First-principles data

crystal  space group  system  functional  remark  result  observed
Sr$_4$MgO$_5$  #139  -  r²SCAN0+SOC  -  calculated band gap 5.71 eV  -
KNaLi$_2$S$_2$  #99  -  PBEsol  without LO-TO splitting  highest-frequency Γ mode without LO–TO splitting 427 cm-1  -
MnInAl$_2$  #139  -  HSE06  -  c$_{13}$ 32.42 GPa; c$_{33}$ 119.3 GPa; c$_{44}$ 19.73 GPa; largest local spin magnetic moment μ$_{spin}$ 4.273 μB; Poisson's ratio (Voigt–Reuss–Hill average) 0.299; longitudinal sound speed in the polycrystalline material 4.508 km s⁻¹  -
Au$_2$GaAlO$_4$  #58  -  r²SCAN+rVV10+SOC  -  calculated direct band gap 0.622 eV  -
Rb$_2$KIrO$_6$  #225  -  PBEsol  without LO-TO splitting  highest-frequency Γ mode without LO–TO splitting 789 cm-1  -
TaZrB$_4$  #191  -  r2SCAN  -  cell volume per atom 9.7 A^3/atom  -
B$_3$N$_2$P  #119  at 3 GPa  vdW-DF3-opt1  -  calculated direct band gap 1.650 eV  -
SrMn$_2$As$_2$  #164  on the lattice of SrMn2P2  HSE06  doubtful: it relaxed to a cell whose proportions differ from the given one's by over 8%  density of states N(E) averaged over approximately E$_F$ ± 0.2 eV 0.057 states/eV per atom; spin polarization P close to the Fermi level -30.07 %; largest local spin magnetic moment μ$_{spin}$ 4.540 μB  unstrained SrMn2As2 (trigonal CaAl2Si2-type, P-3m1): ordered moment = 3.6 μB (for Mn, neutron diffraction)
BiSbSe$_3$  #10  -  rVV10  -  isotropic shear modulus μ (Hill approximation) 22.08 GPa; Young's modulus (Voigt–Reuss–Hill average) 55.64 GPa; Γ-point frequency of the computational cell's topmost phonon branch 181.7 cm-1; Bi$_2$Se$_3$–Sb$_2$Se$_3$ mixing energy (R-3m endmembers as reference) 1.091 meV/atom; Poisson's ratio (Voigt–Reuss–Hill average) 0.260  -
MgPb$_2$Sn$_2$Se$_5$  #160  -  PBEsol  -  lowest q = 0 optical phonon frequency ν$_{opt}$ (minus sign if imaginary) 37.14 cm-1  -
Ti$_2$MoNi  #123  -  HSE03+SOC  without LO-TO splitting  highest-frequency Γ mode without LO–TO splitting 322 cm-1  -
ZnIr$_2$Sn$_2$  #164  on the lattice of MgIr2Sn2  MACE-MPA-0 (machine-learned potential)  -  lowest q = 0 optical phonon frequency ν$_{opt}$ (minus sign if imaginary) 68.05 cm-1  -
Sr$_2$MgN$_6$C$_6$O$_6$  #148  -  vdW-DF2  -  enthalpy of formation -1.36 eV atom⁻¹  -
CoPdNi$_2$  #123  -  HSE06  doubtful: it relaxed to a cell whose proportions differ from the given one's by over 8%  net spin moment 1.08 μB/atom  -
Al3PAsSb  Imm2  -  PBEsol  -  bulk modulus 69 GPa  -
Zr6Ta3Ir2Rh  Cmmm  +1.5% biaxial strain in the (100) plane  PBEsol  -  lowest q = 0 optical phonon frequency ν$_{opt}$ (minus sign if imaginary) 42.24 cm-1  -